With r²SCAN, we obtain for KLa2CuS4 (space group Cmcm) an atomic volume of 26 Å³ per atom.
Calculations on Sr4As2O (space group I4/mmm) with HSE06 yield an atomic volume of 27 Å³ per atom.
Calculations on Fr4CdP2 (space group P6_3/mmc) with r2SCAN+rVV10 yield an atomic volume of 47 Å³ per atom.
Calculations on LiMgPtAl (space group F-43m) with r²SCAN yield an atomic volume of 15 Å³ per atom.
With PBEsol, we obtain for BaNH (space group I4mm) an atomic volume of 17 Å³ per atom.
With HSE06, we obtain for RbClO3 (space group R3m) an atomic volume of 19 Å³ per atom. As measured, RbClO3 (R3m) has a volume of 17.51 Å³/atom (diffraction).
With r2SCAN+rVV10, we obtain for Mg2SbO3(OH)3 (space group Cm) an atomic volume of 9 Å³ per atom.
With r²SCAN, we obtain for MgBeAs2 (space group C2/m) an atomic volume of 18 Å³ per atom.
With r2SCAN+rVV10, we obtain for PbI2 (space group Fm-3m) an atomic volume of 40 Å³ per atom. Experiment gives PbI2 (R-3m) a volume of 41.84 Å³/atom (diffraction).
With r²SCAN, we obtain for ThZn2 (space group P6/mmm) an atomic volume of 21 Å³ per atom. In experiments on it, the volume is 21.23 Å³/atom (diffraction).
Calculations on RbCuMgSe2 (space group I-4m2) with HSE06 yield an atomic volume of 25 Å³ per atom.
With r²SCAN, we obtain for Th2CO (space group R-3m) an atomic volume of 18 Å³ per atom.
Calculations on LiSrFe4P4 (space group P4/mmm) with PBEsol yield an atomic volume of 14 Å³ per atom.
With r²SCAN, we obtain for CaMnZnP2 (space group P2_1/m) an atomic volume of 19 Å³ per atom.
With r2SCAN+rVV10, we obtain for TaNiTe2 (space group Pmna) an atomic volume of 23 Å³ per atom.
With r²SCAN, we obtain for KIrAs (space group P4/nmm) an atomic volume of 29 Å³ per atom.
With PBEsol, we obtain for ThRh2B2 (space group I4/mmm) an atomic volume of 14 Å³ per atom.
With PBEsol, we obtain for LiMgTi2N (space group P3m1) an atomic volume of 15 Å³ per atom.
With r2SCAN+rVV10, we obtain for NH3 (space group P6_3/mmc) an atomic volume of 10 Å³ per atom.
With PBEsol, we obtain for NaPF6 (space group P6_322) an atomic volume of 16 Å³ per atom. When NaPF6 (Fm-3m) is measured, the volume is 13.79 Å³/atom (diffraction).
Calculations on K2TiO3 (space group Cmc2_1) with r²SCAN yield an atomic volume of 19 Å³ per atom.
Calculations on TlSr2F2 (space group I4/mmm) with r2SCAN+rVV10 yield an atomic volume of 24 Å³ per atom.
With r2SCAN+rVV10, we obtain for TlBa2O3F (space group I4mm) an atomic volume of 18 Å³ per atom.
With r2SCAN+rVV10, we obtain for HfNb2Te2 (space group P4/mmm) an atomic volume of 23 Å³ per atom.
Calculations on perovskite PrCoO3 (space group Pnma) (non-spin-polarized) with r²SCAN yield an atomic volume of 11 Å³ per atom. As measured, PrCoO3 (Pnma) has a volume of 10.89 Å³/atom (diffraction).
Calculations on NaInSeS (space group R3m) with HSE06 yield an atomic volume of 22 Å³ per atom.
Calculations on ScPt5Al2 (space group I4/mmm) with r²SCAN yield an atomic volume of 15 Å³ per atom.
With r2SCAN+rVV10, we obtain for ThSn2 (space group Cmcm) an atomic volume of 28 Å³ per atom. In experiments on it, the volume is 27.79 Å³/atom (diffraction).
Calculations on BiTaO4 (space group P2_1/c) with r²SCAN yield an atomic volume of 14 Å³ per atom. Experiment gives BiTaO4 (Pnna) a volume of 13.72 Å³/atom (diffraction).
Calculations on TlNi2S3 (space group Cmcm) with r2SCAN+rVV10 yield an atomic volume of 19 Å³ per atom.
Calculations on Au2Cd2In (space group P-3m1) (non-spin-polarized) with r²SCAN yield an atomic volume of 21 Å³ per atom.
With HSE06, we obtain for SrCd2O3 (space group P-3m1) an atomic volume of 14 Å³ per atom.